Calculated properties

Ta2Nb2Mn3Fe intermetallic [No. 25] (superlattice with a 2 + 2 repeat) was studied in PET-OMat-S (machine-learned potential), where its V/N equals 14.4 Å³ per atom.
FeCo2Pt2Pd3 intermetallic [No. 107] (superlattice with a 1 + 1 repeat) was studied in DFT-LDA (remark: doubtful: it includes the strain energy of another functional's geometry), where its E_form equals -0.01 eV atom⁻¹.
Within M11, Cd2Zn2SSeTe2 [No. 81] (superlattice with a 2 + 2 repeat) is found to have a theoretical electronic band gap of 6.33 eV.
dimolybdenum carbide [No. 164] was studied in HSE06 hybrid DFT, where its V/N equals 12.2 Å³ per atom.
Within rev-vdW-DF2, AgAuP2O4 [Pm] (2 + 2 superlattice) is found to have an E_form of -1.17 eV atom⁻¹.
Within RPA@r2SCAN, L12 Co3Nb is found to have an E_form of -0.07 eV atom⁻¹. In the lab, Co3Nb (phase not stated) shows a formation enthalpy of -14.1 kcal/mol (298 K).
Within GGA-PBEsol, GdYRu2Pd2 [Pmma] (2 + 2 superlattice) is found to have a calculated density of 10.33 g/cm³, a mean nearest-neighbour distance of 2.727 Å, a unit cell dimension a of 5.021 Å, a unit-cell edge length b of 5.356 Å, a cell length c of 7.906 Å and a mean separation ⟨d⟩ between yttrium and its 16 closest neighbors of 3.156 Å.
Within GGA-PBEsol, the titanium germanide TiGe [No. 62] is found to have an electronic DOS in a window of about ±0.4 eV centered on the Fermi energy of 0.430 states/eV per atom.
Within GGA-PBEsol, MnFeCoGa intermetallic [No. 119] (superlattice with a 3 + 3 repeat) (remark: doubtful) is found to have a reflectivity at 589 nm of 60.16 %, a n at 589 nm of 3.682, an imaginary part of the refractive index at 589 nm of 3.879, a n at 193 nm of 1.720 and an imaginary part of the refractive index at 193 nm of 1.594.
the magnesium cadmium carbide MgCdC3 [No. 10] (superlattice with a 1 + 1 repeat) was studied in DFT-LDA, where its electronic DOS in a window of about ±0.4 eV centered on the Fermi energy equals 0.052 states/eV per atom.
Sc4IrNi2Zn intermetallic [No. 166] was studied in r2SCAN meta-GGA, where its electronic DOS in a window of about ±0.4 eV centered on the Fermi energy equals 0.596 states/eV per atom.
KInS2 [C2] was studied in GGA-PBEsol, where its E_form equals -0.87 eV atom⁻¹.
the zirconium iron selenide Zr6FeSe2 [No. 189] was studied in r2SCAN+rVV10, where its E_form equals -0.73 eV atom⁻¹.
alpha-cristobalite GeO2 [P41212] was studied in HSE06 hybrid DFT, where its me* equals 0.45 m0.
Within RPA@r2SCAN, MgZr2 intermetallic [No. 166] is found to have an E_form of 0.03 eV atom⁻¹.
Within RPA@r2SCAN, Mg2RuCu intermetallic [No. 123] is found to have an E_form of -0.02 eV atom⁻¹.
Within PET-MAD-S 1.6 (machine-learned potential), RhAuCd4 intermetallic [No. 123] is found to have a V/N of 22.3 Å³ per atom.
Within GGA-PBEsol, ordered InBr0.5Cl0.5 [No. 59] (superlattice with a 4 + 4 repeat) is found to have a V/N of 32.6 Å³ per atom.
A freestanding sheet of lead zinc selenide PbZnSe2 (two stacked monolayers, same orientation, selenium over hollow sites) was studied in rev-vdW-DF2, where its unit cell dimension a equals 4.038 Å, its mean nearest-neighbour distance equals 2.585 Å, its out-of-plane distance between the outermost atoms equals 12.82 Å and its distance between the centres of the two layers equals 7.887 Å.
A freestanding sheet of SrH2S2 (parallel-stacked bilayer, H on top of Sr) was studied in DFT-LDA, where its valence band maximum below the vacuum level equals 5.23 eV.
Within MACE-MPA-0 (machine-learned potential), Co4Ag2AlSn intermetallic [No. 123] (superlattice with a 1 + 1 repeat) (remark: doubtful: it relaxed to a cell whose proportions differ from the given one's by over 8%) is found to have an E_form of 0.17 eV atom⁻¹.
Within GGA-PBEsol, γ′-Co3Ta is found to have an electronic DOS in a window of about ±0.4 eV centered on the Fermi energy of 1.085 states/eV per atom.
scheelite-type hafnium germanate was studied in GGA-PBEsol, where its V/N equals 10.2 Å³ per atom. As measured, it has a volume of 10.34 Å³/atom (diffraction).
Within SCAN, D019 SnNi3 (remark: doubtful: it includes the strain energy of another functional's geometry) is found to have an E_form of -0.13 eV atom⁻¹. Experimentally, it has a formation enthalpy of -99.6 kJ/mol (LT, 298 K, nominal composition Ni0.74Sn0.26, tin solution calorimetry).